Calculated properties

formula; symmetry; case; method; calculated minimum direct band gap [eV]; measured
Ta₂O₅(010) surface; Pmmn; film 19.7 angstroms in thickness; PBE; 1.996; bulk Ta2O5 (Amm2): band gap = 4.0 eV (powder, diffuse reflectance)
orthorhombic GaLiS₂(100) surface; -; film 13.1 angstroms in thickness; PBEsol; 2.446; bulk GaLiS2 (Pna21): band gap = 3.93 eV (300 K, optical absorption)